Simulation summary

## FeNiCdPb in P4mm
WC results
calculated band gap: 0.00 eV

## Bi4Mn2CaBa in P4mm, +2% biaxial strain in the (100) plane
SevenNet-l3i5 (machine-learned potential) results
remark: not the ground state
energy relative to the unstrained cell: 3.459 meV/atom
mean in-plane stress, positive in tension: 0.873 GPa

## Ge5C3 in P-43m, -1% uniaxial strain along [001]
GFN1-xTB (tight binding) results
energy relative to the unstrained cell: 0.651 meV/atom
uniaxial stress, positive in tension: -1.373 GPa

## palladium monosilicide in P4/nmm
PET-OMat-S (machine-learned potential) results
volume: 14.4 Å³ per atom
expt.: PdSi (Pnma): volume 14.65 Å³/atom (diffraction)

## Zr2LaKO6 in Fm-3m
r²SCAN results
remark: doubtful
hole mass (harmonic mean over directions): 1.386 m_e

## AlBP2 in P3m1
SevenNet-l3i5 (machine-learned potential) results
volume: 15.7 Å³ per atom

## AuCu3-type Sn3Th in Pm-3m
r²SCAN results
formation energy: -0.42 eV per atom

## GeSb2S2Te2 in Cm
r²SCAN results
lattice constant a: 13.46 Å
lattice constant b: 5.855 Å
lattice constant c: 11.99 Å
density: 4.904 g/cm³
mean distance to the nearest neighbour: 2.554 Å
β of the conventional cell: 114.4 °

## Mo2SSe3 in P3m1
PBE+D3(BJ) results
formation energy: -0.76 eV per atom

## Sn2AlLiP4 in I-4, at 3 GPa
PBE+D3(BJ) results
calculated band gap: 1.37 eV

## GeV4C4Sn in Imm2
MACE-MPA-0 (machine-learned potential) results
lowest optical phonon at the zone centre (negative if imaginary): 43.62 cm⁻¹

## VLaNaO4 in I4mm, +1.8% shear strain between [001] and [100]
SevenNet-l3i5 (machine-learned potential) results
energy relative to the unstrained cell: 0.620 meV/atom
shear stress: 0.842 GPa

## GaInY6N8 in C2/m
LDA results
hole mass (harmonic mean over directions): 0.677 m_e

## Ag3Ta in Pm-3m
AM05 results
volume: 17.1 Å³ per atom

## Zr2CN in P4/mmm
MACE-MPA-0 (machine-learned potential) results
shear modulus (Hill average): 179.7 GPa
Young's modulus (Hill average): 437.0 GPa
elastic constant C11: 496.3 GPa
elastic constant C12: 152.0 GPa
elastic constant C13: 121.9 GPa
elastic constant C33: 520.5 GPa

## ScSbSe2Te, sheet, +2% biaxial strain in its plane
WC results
energy relative to the unstrained cell: 6.506 meV/atom
mean in-plane stress, positive in tension: 1.774 N/m